First-principles data

| Crystal | Space group | System | observed | Theory | Calculated direct gap Eg,dir [eV] |
|---|---|---|---|---|---|
| Mo2S3Se | C2/m | sheet, 2 layers | - | r²SCAN | 1.625 |
| monoclinic InSe | C2/m, No. 12 | two-dimensional crystal, layer number N = 1 | bulk InSe (rhombohedral, R3m): smallest direct gap = 1.35 eV | HSE06@PBE | 2.678 |
| karrooite (MgTi2O5) | Cmcm | (001) surface, 5.1 Å film | bulk MgTi2O5 (pseudobrookite, Cmcm): band gap = 3.4 eV | LDA | 2.944 |
| SnO | Pmn21, No. 31 | two-dimensional crystal, 3-layer | bulk SnO (P4/nmm): smallest direct gap = 2.5 eV | SCAN | 2.535 |
| In2GaP3 | I-4m2, No. 119 | (100)-oriented surface, 8.1 Å thick layer | - | WC | 1.380 |
| alpha-GeSe | Pnma | sheet, 3 layers | GeSe (Pnma): smallest direct gap = 1.52 eV (nanostructure, 4 layers, diffuse reflectance) | HSE06@PBE | 1.440 |
| AgPAsI | Pmm2 | (110) surface, 5.5 Å film | - | PBE+D3(BJ) | 0.369 |
| β-GaTe | - | two-dimensional crystal, 2-layer | GaTe (P63/mmc): smallest direct gap = 1.45 eV (film, optical transmission) | rev-vdW-DF2 | 1.222 |